Calculated properties

| crystal | space group | functional | bulk modulus B [GPa] | observed |
|---|---|---|---|---|
| trigonal ordered Bi2Te0.5Se2.5 | P-3m1 | r2SCAN+rVV10 | 33 | - |
| monoclinic Na2AgZn2TaO6 | C2/m | DFT-r2SCAN | 121 | - |
| fcc Pt | - | DFT (LDA) | 308 | bulk modulus 278.3 GPa (298 K, isothermal) |
| monoclinic RbSc3Te5 | C2/m | r2SCAN+rVV10 | 32 | - |
| orthorhombic ScNi2P2 | Pnma | DFT-r2SCAN | 150 | - |
| rhombohedral AgIn31P31I | R3m | r2SCAN+rVV10 | 68 | - |
| alpha-Zn2V2O7 | - | DFT-r2SCAN | 62 | bulk modulus 58 GPa (powder, synchrotron XRD under pressure) |
| trigonal Pd4Cu3Al9 | P-3m1 | DFT-r2SCAN | 139 | - |
| monoclinic LaMoO4Cl | Pc | DFT-r2SCAN | 71 | - |
| rhombohedral ScTiP2 | R-3m | r2SCAN+rVV10 | 124 | - |
| hexagonal Ho3Cu3AlSi2 | P-62m | DFT-r2SCAN | 97 | - |
| cubic BaAgAsS3 | P213 | DFT-r2SCAN | 18 | - |